DFT results

formula & space group & system & method & remark & result & lab value \\
\hline
ordered InP$_{0.5}$Sb$_{0.5}$ & P3m1 & (11$\bar{2}$0) facet, slab thickness = 6.6 Å & RPBE & - & ionization potential 4.79 eV & - \\
Co1 Ni1 Si2 & Pmm2 & (110) facet, slab thickness = 4.3 Å & PBEsol & - & surface energy 1.54 J/m2 & - \\
inverse spinel magnesium gallate & Imma & neutral H interstitial defect, 28-atom supercell, elemental reference states & MACE-MPA-0 (machine-learned potential) & - & formation energy 0.92 eV & - \\
D022-TiGa$_3$ & - & (100) facet, slab thickness = 7.5 Å & PBEsol & - & density of states within about 0.2 eV of the Fermi level 0.725 states/eV per atom & - \\
orthorhombic platinum silicide & Pnma & (001) facet, slab thickness = 9.0 Å & PBEsol & doubtful: it includes the strain energy of another functional's geometry & surface energy 1.74 J/m2 & - \\
Ba$_3$SiO$_5$ (tribarium silicate) & I4/mcm & - & PBE & doubtful: it includes the strain energy of another functional's geometry & formation energy -2.80 eV/atom & - \\
InN (indium nitride) & - & (11-20) film, ~7 Å thick, outermost In replaced by Sc & PBEsol & - & ionization potential 3.81 eV & - \\
Al6 As4 P1 Sb1 & Cm & - & r2SCAN & doubtful: it includes the strain energy of another functional's geometry & energy of mixing from Al3As2Sb and Al3As2P in the Imm2 structure 10.01 meV/atom & - \\
ordered Zr$_{0.5}$Ti$_{0.5}$N & P$\bar{6}$m2 & - & PW91 & doubtful: it includes the strain energy of another functional's geometry & formation energy -1.63 eV/atom & - \\
MoSi2-type Hf$_2$Cu & - & substitutional Zr on the Hf site, 10% Zr-doped, under -0.8% (001) epitaxial strain & PBEsol & - & density of states within about 0.4 eV of the Fermi level 0.605 states/eV per atom & - \\
Ir2 Ni1 Pt1 Si4 & Pm & substitutional Ga on the Si site (site 4 of 4), doped with 25% gallium & LDA & - & density of states within about 0.4 eV of the Fermi level 0.322 states/eV per atom & - \\
Ga1 Sn3 Zr5 & P6$_3$/mcm & - & r2SCAN & - & formation energy -0.73 eV/atom & - \\
Al2 As1 Ga3 P4 & Cm & - & MACE-MPA-0 (machine-learned potential) & - & formation energy -0.49 eV/atom & - \\
alpha-quartz germanium dioxide & - & (0001) facet, slab thickness = 7.7 Å & HSE06 & - & electron affinity 5.33 eV & - \\
rutile tin dioxide & - & - & r2SCAN+D3(BJ) & - & volume 12.0 Å³/atom & volume 11.92 Å³/atom (diffraction) \\
TaWMo2S8 & P3m1 & neutral S vacancy (site 2 of 8), 36-atom cell & GFN1-xTB (tight binding) & doubtful: it relaxed to a cell whose proportions differ from the given one's by over 8% & density of states within about 0.4 eV of the Fermi level 0.234 states/eV per atom & - \\
CsI$_3$ (cesium triiodide) & Pnma & (001) facet, slab thickness = 5.0 Å & HSE06@PBE & - & ionization potential 6.70 eV & - \\
WC-type niobium nitride & - & substitutional C on the N site, substituted fraction x = 1/18 & PBEsol & - & substitution energy 1.94 eV & - \\
Cd1 Te3 Zn2 & I$\bar{4}$m2 & (100) facet, slab thickness = 4.4 Å & PBEsol & - & ionization potential 5.29 eV & - \\
Co2 Cu1 & P2/m & - & PBEsol & - & shortest distance between two atoms 2.434 Å & - \\
Cd3 Hg3 S1 Te5 & Cm & neutral Cd interstitial, supercell of 36 atoms & HSE06 & - & theoretical widest gap near the Fermi level 0.917 eV; theoretical gap between filled and empty levels 0.917 eV & - \\
SnSi2Ge3 & Pmn21 & Al substituting for Si (site 1 of 2), 1 in 8 & rev-vdW-DF2 & - & substitution energy -0.07 eV & - \\
Si8 Ta1 Ti2 Zr1 & Pmm2 & substitutional Sb on the Si site (site 4 of 8), doped with 12.5% antimony & PBEsol & - & density of states within about 0.4 eV of the Fermi level 0.476 states/eV per atom & - \\
Ge4 Si1 Sn1 & Imm2 & - & PBE & doubtful: it includes the strain energy of another functional's geometry & formation energy 0.08 eV/atom & - \\